Calculated properties

titanium platinum nitride (Ti3PtN) in Cmcm by r2SCAN+rVV10 -> V/N 13.6 Å³/atom
lead iridium oxide (PbIr2O6) in P-31m by r2SCAN -> maximum local magnetic moment 0.43 μB, net magnetization 0.19 T, modulus of the electron spin polarization P(E_F) 67 %, E(lowest non-FM order) − E(FM) 5 meV per magnetic atom
BeGeAs2 in I-42d by r2SCAN -> mass density 4.85 g/cc, energy relative to competing phases -65 meV atom⁻¹, E_coh per atom 3.59 eV per atom
intermetallic Sr5Ga3 in I4/mcm by r2SCAN -> net magnetization 0.07 Bohr magnetons per atom
cadmium zinc selenide (CdZnSe2) in P-4m2 by HSE06 -> theoretical lowest direct bandgap 1.84 eV; vs observed: CdZnSe2 (alloy, F-43m): band gap = 2.1 eV (experimental value quoted from Adachi's 2009 compilation)
silver magnesium gallium sulfide (AgMg2GaS4) in I-42m by r2SCAN -> net magnetization 0.00 Bohr magnetons per atom
barium zinc oxide (Ba3ZnO4) in Pnma by r2SCANh -> net magnetization 0.00 Bohr magnetons per atom
zirconium vanadium oxide (ZrVO3) in R3c by r2SCAN+U -> mass density 5.35 g/cc, energy relative to competing phases 35 meV atom⁻¹
thulium manganese germanide (Tm2Mn3Ge5) in P4/mnc by r2SCAN -> V/N 17.2 Å³/atom
sodium aluminum titanium oxide (NaAlTi3O8) in Cm by r2SCAN -> formation energy -3.19 eV per atom
intermetallic NbTcAl in P4/nmm by r2SCAN with the coupling to phonons -> electronic heat capacity coefficient γ_el (r2SCAN functional) 3.51 mJ/(mol K²)
indium gallium oxide (In3GaO6) in R-3 by r2SCAN's bands fitted to HSE06's (with spin-orbit coupling) -> E_g used (HSE06+SOC) 2.99 eV